compound	symmetry	case	observed	functional	remark	result
BaSrPt2Ga2Sn4	Amm2	-	-	r2SCAN meta-GGA	-	electronic density of states near the Fermi level (within about 0.4 eV) 0.336 states/eV per atom; ω_max(Γ) of the simulation cell 203.2 cm⁻¹; ΔH_mix relative to BaPtGaSn2 (I4mm) and SrPtGaSn2 (I4mm) 1.506 meV per atom
Sc3CoAl3Ge2	P-62m	+1.5% biaxial strain in the (10-10) plane, other dimensions held	-	DFT-LDA	-	electronic density of states near the Fermi level (within about 0.2 eV) 0.329 states/eV per atom; energy relative to the unstrained structure 6.254 meV per atom; average in-plane normal stress (+ tensile, − compressive) 4.007 GPa
Zn5S2Te3	Imm2	-	-	Stillinger-Weber (force field)	-	G_Hill 31.54 GPa; E_Hill 83.84 GPa; ω_max(Γ) of the simulation cell 430.6 cm⁻¹; Poisson's ratio from the Hill-averaged bulk and shear moduli 0.329; polycrystalline longitudinal sound velocity 4.895 km/s; transverse sound velocity vt of the polycrystalline aggregate 2.470 km/s
NaCsS	P-6m2	-	-	DFT (PBEsol)	-	frequency of the lowest Γ-point optical mode (negative values denote imaginary frequencies) 69.65 cm⁻¹; Tr(κL)/3 at 300 K 1.112 W/(m K); phonon thermal conductivity κph in the plane normal to c at 300 K 1.323 W/(m K); lattice thermal conductivity in the c direction at 300 K 0.689 W/(m K); direction-averaged lattice contribution to the thermal conductivity at 300 K with every element isotopically pure 1.113 W/(m K); direction-averaged optical dielectric constant 3.916
AlGaCu2O4	Pmma	-	-	SG4	doubtful	direction-averaged hole mass mh (harmonic mean) 2.258 m0
AlB2-type HfB2	P6/mmm	-	-	HSE06 hybrid DFT	without LO-TO splitting	highest Γ-point phonon frequency 830 cm⁻¹
RhRbSe2	R3m	-	-	GW (G0W0@r²SCAN)	-	computed minimum direct energy gap 1.706 eV
K2CoF2Br2	C2/m	-	-	TASK	-	computed E_gap 1.15 eV
Al2Ga3TlP6	P3m1	-	-	MACE-MPA-0 (machine-learned potential)	without LO-TO splitting	highest Γ-point phonon frequency 431 cm⁻¹
LaKO2	R-3m	at 2.5 GPa	LaKO2 (α-NaFeO2 type, R-3m) at ambient pressure: a = 3.7, c = 18.71 Å (X-ray powder diffraction), density 4.68 g/cm³ (powder, directly measured, not X-ray density)	DFT (PBEsol)	-	unit-cell edge length a 3.664 angstrom; c 18.14 angstrom; density 4.960 g/cc; mean nearest-neighbor separation 2.520 angstrom; shortest bond length from O to its first coordination sphere 2.426 angstrom; first-shell O bond distance (max.) 2.426 angstrom
zincblende BeSe	F-43m	-	bulk modulus 92 GPa (zincblende)	DFT (PBEsol)	-	bulk modulus B0 80 GPa
CuY2Lu	P4/mmm	-	-	r2SCAN meta-GGA	-	cell volume per atom 26.3 Å3/atom
Ti4N2PAs	P-6m2	-	-	DFT (PBEsol)	-	cell volume per atom 12.2 Å3/atom
VInO4	I41/a	-	-	HISS	-	frequency of the lowest Γ-point optical mode (negative values denote imaginary frequencies) 117.0 cm⁻¹
Ta2VN3	Amm2	-	-	HSE06 hybrid DFT	-	electronic density of states near the Fermi level (within about 0.2 eV) 0.043 states/eV per atom
Zr2Mg3	R-3m	+2% biaxial strain in the (0001) plane	-	PET-MAD-S 1.6 (machine-learned potential)	-	energy relative to the unstrained structure 6.010 meV per atom; average in-plane normal stress (+ tensile, − compressive) 2.053 GPa
Y3MgS	Pm-3m	-	-	HSE06 hybrid DFT	-	heat of formation -0.86 eV atom⁻¹
L12 Al3Ti	Pm-3m	-	Al3Ti (I4/mmm): bulk modulus 97 GPa (ultrasonic pulse echo)	DFT (PBEsol)	-	bulk modulus B0 112 GPa
BaSr4O5	I4/mmm	-	-	r²SCAN0+SOC	-	computed minimum direct energy gap 4.555 eV
VCs2I3F	Immm	+2% uniaxial strain along [010]	-	DFT (PBEsol)	-	net spin moment 0.43 μB/atom
SrPbF6	P312	-	-	MS2	-	electron effective mass 0.99 m0
Al2ZrSi	I4/mmm	-	-	SevenNet-l3i5 (machine-learned potential)	-	cell volume per atom 17.0 Å3/atom
Cd4S3Te	Cm	-1.5% uniaxial strain along [100]	-	r²SCAN+rVV10	-	cell volume per atom 27.1 Å3/atom
Hf2V2W3	R-3m	-	-	SevenNet-0 (machine-learned potential)	-	cell volume per atom 16.7 Å3/atom
MnCuAs	P4/nmm	-2% biaxial strain in the (001) plane	-	CHGNet 0.3.0 (machine-learned potential)	not the ground state	energy relative to the unstrained structure 3.505 meV per atom; average in-plane normal stress (+ tensile, − compressive) -1.807 GPa
Mn2HgCdTe4	P3m1	-	-	HSE06 hybrid DFT	not the ground state	computed E_gap 1.02 eV
AlPSSe3	P1	-	-	DFT (PBEsol)	-	total (electronic + ionic) dielectric constant 9.5
Bi3Al2In	Imm2	-	-	r2SCAN meta-GGA	metallic, and in good metals electrons carry most of the heat; the lattice part leaves out scattering by electrons, so may be too high	frequency of the lowest Γ-point optical mode (negative values denote imaginary frequencies) 34.37 cm⁻¹; Tr(κL)/3 at 300 K 9.608 W/(m K); direction-averaged lattice contribution to the thermal conductivity at 300 K with every element isotopically pure 9.612 W/(m K)
AlPdCaSi2	I-4m2	-	-	r2SCAN meta-GGA	-	electronic density of states near the Fermi level (within about 0.2 eV) 0.207 states/eV per atom
BiKF6	P312	-	-	HSE06 hybrid DFT	without LO-TO splitting	highest Γ-point phonon frequency 579 cm⁻¹
PdV5	Cmmm	-	-	r2SCAN meta-GGA	-	unit-cell edge length a 4.376 angstrom; lattice parameter b 12.28 angstrom; c 3.000 angstrom; density 7.442 g/cc; mean nearest-neighbor separation 2.498 angstrom; shortest bond length from Pd to its first coordination sphere 2.638 angstrom
V3S2	I4/mmm	at 3 GPa	-	BEEF-vdW	-	cell volume per atom 14.5 Å3/atom